Calculated properties

formula; symmetry; measured; method; remark; result
o-Fe7C3; Pnma; -; r2SCAN+D4; -; "modulus of elasticity in shear (isotropic) 93.7 GPa; Young's modulus (isotropic average) 250 GPa; polycrystalline Poisson's ratio ν 0.336; stiffness matrix element C11 373 GPa; stiffness matrix element C12 179 GPa; stiffness matrix element C13 181 GPa"
rhombohedral samarium; -; volume 33.12 Å³/atom (diffraction); SCAN; -; cell volume per atom 33.0 Å^3/atom
YB4; P4/mbm; a = 7.098, c = 4.018 Å (UB4 type, 298 K); PBE0; -; "lattice parameter a 7.077 angstrom; cell parameter along the c axis 4.008 angstrom"
cubic NiHoSb; F-43m; band gap 0.15 eV (thermal activation gap); HSE06, corrected for spin-orbit coupling; 4f levels left out; theoretical band-gap energy 0.42 eV